{"compound": "PtNi₃Si₄", "space_group": "No. 26", "method": "PBE", "volume [Å³/atom]": 13.0}
{"compound": "GdNi₂In₇", "space_group": "No. 139", "method": "PBE+U", "volume [Å³/atom]": 22.2}
{"compound": "Sr₃MgO₄", "space_group": "No. 123", "method": "rigid-ion Morse (force field)", "volume [Å³/atom]": 15.5}
{"compound": "ZrNiAl", "space_group": "No. 189", "method": "SevenNet-0 (machine-learned potential)", "volume [Å³/atom]": 16.1}
{"compound": "Ag₃NbS₂Te₂", "space_group": "No. 35", "method": "PBE", "volume [Å³/atom]": 28.1}
{"compound": "α-quartz SiO₂", "system": "-1% biaxial strain in the (0001) plane", "method": "PET-OMat-S+D3(BJ) (machine-learned potential)", "volume [Å³/atom]": 12.4, "measured": "unstrained SiO2 (P3221): volume 12.55 Å³/atom (diffraction)"}
{"compound": "Ta2HfC3", "space_group": "Immm", "method": "r2SCAN", "volume [Å³/atom]": 11.5}
{"compound": "HfZrO₄", "space_group": "No. 7", "method": "SevenNet-l3i5 (machine-learned potential)", "volume [Å³/atom]": 12.0}